At the PBEsol+U level, Cu2InGaTe4 (I-4, no. 82) (under biaxial strain of +1.5% in the (110) plane) shows a calculated lowest direct band-gap energy E_dir of 0.293 eV. As measured, Cu2InGaTe4 (alloy, I-42d) has a band gap of 1.27 eV (film, optical absorption).

According to HSE, Fr2AgGaF6 (Fm-3m, no. 225) (under biaxial strain of -1.5% in the (111) plane) has a calculated lowest direct band-gap energy E_dir of 4.829 eV, an energy relative to the unstrained structure of 1.776 meV atom⁻¹ and an average of the two in-plane principal stresses (tension taken as positive) of -1.053 GPa.

According to GLLB-SC, Mg2ZnO3 (I4/mmm, no. 139) (uniaxially strained by -1.6% along [001]) has a calculated lowest direct band-gap energy E_dir of 5.534 eV.

At the evGW0@r²SCAN level, Ca2Zn4S5Se (P3m1, no. 156) shows a calculated lowest direct band-gap energy E_dir of 2.930 eV.

At the HISS+SOC level, In4Al3P6As (Cm, no. 8) (same cell size and shape as In4Al3P6Sb) shows a calculated lowest direct band-gap energy E_dir of 2.377 eV.

According to HSE, B1 gallium mononitride (under biaxial strain of +1.5% in the (110) plane) has a calculated lowest direct band-gap energy E_dir of 3.778 eV, an energy relative to the unstrained structure of 7.423 meV atom⁻¹ and an average of the two in-plane principal stresses (tension taken as positive) of 8.312 GPa. Experiment gives unstrained GaN (wurtzite, P63mc) a band gap of 3.5 eV (300 K).

At the HSE level, GaAl2N3 (P31m, no. 157) shows a calculated lowest direct band-gap energy E_dir of 4.754 eV. Experimentally, GaAl2N3 (alloy, P63mc) has a band gap of 4.87 eV (film, optical transmittance and reflectance).

At the DSH level, rock-salt baria (Fm-3m, no. 225) (under biaxial strain of +2.4% in the (001) plane) shows a calculated lowest direct band-gap energy E_dir of 4.554 eV. In the lab, unstrained BaO (NaCl type, Fm-3m) shows a smallest direct gap of 3.98 eV (single crystal, 2 K, direct gap at X point).